Crystal & Symmetry & Case & Theory & Remark & Result & experiment \\
\hline
chromium(III) telluride (Cr₂Te₃) & R3̄ & - & HSE & - & density of states within about 0.2 eV of the Fermi level 0.163 states/eV per atom; spin polarisation near the Fermi level 76.33 %; largest spin moment on one atom 3.449 μB & Cr2Te3 (P-31c): ordered moment = 2.1 μB (for Cr, neutron diffraction) \\
HfCrPd6 & P4/mmm & - & WC & - & density of states within about 0.2 eV of the Fermi level 0.896 states/eV per atom; spin polarisation near the Fermi level 64.85 %; largest spin moment on one atom 2.961 μB & - \\
ordered Mg₁.₅Cd₀.₅Ag & P4/mmm & - & SevenNet-0 (machine-learned potential) & doubtful: it relaxed to a cell whose proportions differ from the given one's by over 8% & elastic constant C44 21.66 GPa; Poisson's ratio (Hill average) 0.412 & - \\
La5Ga4 & C2/m & - & r²SCAN & - & energy of formation -0.61 eV per atom & - \\
Hf₂MoPb & P4/mmm & - & r²SCAN & - & energy of formation -0.14 eV per atom & - \\
LaPtSn & F-43m & - & MACE-MPA-0 (machine-learned potential) & - & volume 28.0 Å³ per atom & LaPtSn (Pnma): volume = 23.63 Å³/atom (diffraction) \\
WSnS₂Se₂ & P3̄m1 & - & optB86b-vdW & - & density of states within about 0.2 eV of the Fermi level 0.301 states/eV per atom & - \\
TiRuAl₅ & P4/mmm & biaxially strained by -3% in the (001) plane, cell otherwise fixed & HSE & - & density of states within about 0.2 eV of the Fermi level 0.245 states/eV per atom & - \\
ordered Cd₀.₅Zn₀.₅Se & P3m1 & - & r²SCAN & - & volume 25.6 Å³ per atom & - \\
LiSnNO & Pmmn & - & r²SCAN & doubtful & hole mass (harmonic mean over directions) 0.864 m_e & - \\
CrFe₅Pd & R3m & - & r²SCAN & doubtful & density of states within about 0.2 eV of the Fermi level 0.826 states/eV per atom; spin polarisation near the Fermi level -35.24 %; largest spin moment on one atom 3.119 μB & - \\
SrCaFeSnO₆ & F4̄3m & - & BEEF-vdW & - & volume 12.7 Å³ per atom & - \\
C₃H₅AuIN & P2₁/m & - & HSE06+D3 & - & mean distance from the I site to its first shell of neighbours 2.549 Å & - \\
Ti₇Co & Pm3̄ & - & r²SCAN & - & energy of formation 0.10 eV per atom & - \\
HfSn₂Se₆ & R3̄ & - & HSE06+D3 & - & theoretical smallest direct gap 1.263 eV & - \\
tetragonal pentaerythritol (C₅H₁₂O₄) & - & at p = 8 GPa & DSH & - & theoretical band gap 9.31 eV & - \\
MnPdGa2 & P4/mmm & - & GGA-PBEsol & not the ground state & bulk modulus 156 GPa & - \\
Sn2ZnS3 & I4/mmm & - & r²SCAN+rVV10 & - & density of states within about 0.2 eV of the Fermi level 0.069 states/eV per atom & - \\
Rb₂MnFeC₆N₆ & Fm3̄m & - & SevenNet-0 (machine-learned potential) & - & energy of formation -0.23 eV per atom & - \\
H₄CuO₂F₂ & C2/m & - & MS-PBEl & - & largest spin moment on one atom 0.771 μB; median energy of the optical transitions 13.44 eV & ordered moment = 0.8 μB (for Cu, neutron diffraction) \\
RhCo3Ag3Pt & P-4m2 & - & r²SCAN & - & net moment 0.93 μB per atom & - \\
PbFBr & P4/nmm & - & DD-r²SCANH & - & theoretical band gap 4.19 eV & - \\
MnPd₈ & I4/mmm & AFM, alternating (101) planes & HSE & doubtful & energy relative to the ferromagnetic start 135.6 meV per Mn atom & - \\
WMo2Pt2 & I4mm & on the lattice of WMo2Co2 & GGA-PBEsol & - & density of states within about 0.2 eV of the Fermi level 0.515 states/eV per atom & - \\
TaCoPtAl & F-43m & - & r²SCAN-L & - & net moment 0.38 μB per atom & - \\
Al₆N₅As & R3 & biaxial ε_∥ = -0.5%, (0001) plane & TASK & - & theoretical band gap 3.69 eV & - \\
Fe5Ir & Amm2 & +0.75% shear strain between [100] and [001] & HSEsol & doubtful & net moment 2.47 μB per atom & - \\
Au₆CdPb & Pmm2 & - & GGA-PBEsol & - & density 16.79 g/cm³; mean distance to the nearest neighbour 2.888 Å; lattice constant b 5.991 Å; lattice constant c 5.202 Å; mean distance from the Pb site to its 12 nearest neighbours 3.017 Å & - \\
Mg₄Zn₂STe₅ & P3m1 & - & GGA-PBEsol & - & energy of formation -0.63 eV per atom & - \\
TaMo₄Se₁₀ & P1 & at p = 4.5 GPa & GGA-PBEsol & - & theoretical band gap 0.00 eV & - \\
YTlSeTe & P-6m2 & - & BEEF-vdW & - & mean electron mass 0.44 electron masses & - \\
PtCoNi₂Al₄ & Amm2 & - & HSE & - & density of states within about 0.2 eV of the Fermi level 0.230 states/eV per atom; spin polarisation near the Fermi level 4.82 %; largest spin moment on one atom 1.458 μB & - \\